- Zr0.5Th0.5Ge2 (Cmcm), random alloy: DFT (r2SCAN) V/N 21.0 Å³/atom
- AlGeP (11-20) surface (P3m1, #156), top layer AlGeP, then AlGeP, from the bulk band edges: DFT (r2SCAN) CBM depth below vacuum 3.99 eV
- BaCaAs2 (P-6m2), (10-10) surface, ending in Ca over 2 As, from the bulk band edges: r2SCAN+rVV10 E_vac − E_VBM 2.46 eV
- DyOF (dysprosium oxyfluoride) (R-3m, #166), oxygen-site vacancy (V_O), in the growth that favours it most: r2SCAN with HSE06 band edges (remark: further charges may be stable) ΔHf (EF = E_VBM + Eg/2) -1.55 eV
- ordered Hf0.5Ti0.5O2 (001) surface (I-4m2, #119), top layer O, then Hf, from the bulk band edges: hybrid DFT (HSE06) E_vac − E_VBM 7.57 eV
- HgGa4Sb4Te (01-120) surface (R3m, #160), top layer HgGa4Sb4Te, then HgGa4Sb4Te, from the bulk band edges: hybrid DFT (HSE06) E_vac − E_VBM 4.93 eV
- alpha-zinc pyrovanadate (001) surface, top layer Zn, then O: DFT (r2SCAN) isotropic part of the surface stress tensor (positive for tension) -1.4 N/m
- LN-type zinc metastannate, lithium at the zinc position (Li_Zn): hybrid DFT (HSE06) charge-state transition level (-/+) referenced to the VBM 0.74 eV, charge-state transition level (-/+) under the CBM 2.40 eV
- C15 TiCo2 (Fd-3m), dilute Sn solute: DFT (r2SCAN) (remark: it replaces Ti) E_sol at the solubility limit 0.41 eV, solute misfit volume 3.4 Å³ per solute atom
- Sr2ScGeSe5 (Cmc21), (010) surface, ending in half a plane of Se over Se: r2SCAN+rVV10 electron work function 4.20 eV
- AlSnSbO6 (P-31c), Al vacancy: r2SCAN with HSE06 band edges (remark: further charges may be stable) charge-state transition level (+/2+) referenced to the VBM 0.60 eV, charge-state transition level (+/2+) under the CBM 2.97 eV, charge-state transition level (0/+) referenced to the VBM 1.33 eV, charge-state transition level (0/+) under the CBM 2.23 eV, charge-state transition level (-/0) referenced to the VBM 1.64 eV, charge-state transition level (-/0) under the CBM 1.92 eV
- CaNb2O6 (Pbcn), (110) surface, ending in O over O and Nb, from the bulk band edges: DFT (r2SCAN) E_vac − E_VBM 7.79 eV
- (Mo0.25W0.75)2B (I4/mcm, #140), random solid solution: DFT (r2SCAN) (remark: The cell didn't keep the structure that is given, since the atoms of one kind of site moved 0.16 Å together, so its values are those of a distorted form) ΔEf -0.29 eV atom⁻¹
- AgPb4O4Cl (P4/n), (001) surface, ending in half a plane of Cl over 4 Pb, from the bulk band edges: r2SCAN+rVV10 CBM depth below vacuum 3.22 eV
- SrHfSi3O9 (P-6c2, #188), fluorine at the oxygen position (F_O), site 12l at 0.09 0.39 0.12: r2SCAN with HSE06 band edges charge-state transition level (-/+) referenced to the VBM 5.15 eV, charge-state transition level (-/+) under the CBM 1.39 eV
- Ba2Ni2Ir (R-3m, #166): r2SCAN+rVV10 V/N 28.9 Å³/atom
- GeP3 (germanium triphosphide) (R-3m, #166), (10-14) facet, top layer 2 P, then P: DFT (r2SCAN) electron work function 5.04 eV
- ilmenite-type zinc metagermanate (0001) surface, top layer Zn, then 3 O, from the bulk band edges: DFT (r2SCAN) E_vac − E_VBM 6.71 eV
- SrMg5Ga2 (Immm), (010) surface, ending in 2 Mg over SrMgGa2: DFT (r2SCAN) γ_surf 0.75 J m⁻²
- zinc-blende Ge0.5Si0.5 (F-43m, #216), sulfur at the germanium position (S_Ge): r2SCAN with HSE06 band edges (remark: further charges may be stable) charge-state transition level (+/2+) referenced to the VBM 0.25 eV, charge-state transition level (+/2+) under the CBM 0.85 eV, charge-state transition level (0/+) referenced to the VBM 0.73 eV, charge-state transition level (0/+) under the CBM 0.37 eV
- Sn3F8 (tritin octafluoride) (P2_1/c, #14): r2SCAN+rVV10 vertical distance between the top and bottom atoms of a layer 2.93 Å, repeat distance per layer in the bulk 4.67 Å, d_min (interlayer, atom to atom) 2.97 Å
- Fe2ScF9 (10-10) surface (P-3m1, #164), top layer half a plane of F, then FeF, 2 F and ScF, from the bulk band edges: r2SCAN+U CBM depth below vacuum 6.39 eV
- ordered Ca3SbAs0.5P0.5 (P2_1/c, #14), carbon at the antimony position (C_Sb), in the growth that favours it most: r2SCAN+rVV10 with HSE06 band edges (remark: further charges may be stable) formation energy at the VBM for charge state +3 2.88 eV, formation energy at the VBM for charge state +2 3.02 eV, formation energy at the VBM for charge state +1 3.64 eV, formation energy at the VBM for charge state 0 4.07 eV, formation energy at the VBM for charge state -1 5.00 eV
- B19 MoIr (Pmma, #51): DFT (r2SCAN) V/N 14.7 Å³/atom [measured: volume = 14.64 Å³/atom (diffraction)]
- MgSn2O3 (Pnma, #62), tin-site vacancy (V_Sn), site 4c at 0.36 0.25 0.83, in the growth that favours it most: r2SCAN with HSE06 band edges formation energy at the VBM for charge state 0 2.23 eV, formation energy at the VBM for charge state -1 2.27 eV, formation energy at the VBM for charge state -2 2.42 eV
- beta-indium sulfide, native indium interstitial (In_i): hybrid DFT (HSE06) (remark: further charges may be stable) charge-state transition level (2+/3+) referenced to the VBM 1.72 eV, charge-state transition level (2+/3+) under the CBM 0.15 eV, charge-state transition level (+/2+) referenced to the VBM 1.80 eV, charge-state transition level (+/2+) under the CBM 0.07 eV, charge-state transition level (0/+) referenced to the VBM 1.85 eV, charge-state transition level (0/+) under the CBM 0.02 eV
- HgBeSe2 (Pna2_1, #33), mercury-site vacancy (V_Hg), in the growth that favours it most: r2SCAN with HSE06 band edges (remark: further charges may be stable) ΔHf (EF = E_VBM + Eg/2) 0.91 eV
- InP (indium phosphide), platinum diffusing interstitially, q = 0: DFT (r2SCAN) three-dimensional diffusion barrier 0.88 eV
- Hf0.367Zr0.633S3 (P2_1/m, #11), random solid solution: r2SCAN+rVV10 mixing enthalpy 0.1 meV per atom, alloy interaction parameter 0.002 eV per shared site, theoretical density 4.38 g/cm^3, excess volume over the linear Vegard interpolation between end members 0.2 %
- GaAlP2 (I-42d), Si on Al's site, in the growth that favours it most: r2SCAN with HSE06 band edges formation energy at the VBM for charge state +1 -1.12 eV, formation energy at the VBM for charge state 0 1.12 eV, formation energy at the VBM for charge state -1 3.85 eV
- Zn2VN3 (Cmc2_1, #36), carbon at the nitrogen position (C_N), site 4a at 0 0.35 0.85: r2SCAN with HSE06 band edges emission linewidth at 300 K for electron capture by the 0 charge state 0.30 eV
- K6CoS4 (P63mc), (11-20) surface, ending in K over KS, from the bulk band edges: r2SCAN+rVV10 E_vac − E_VBM 2.15 eV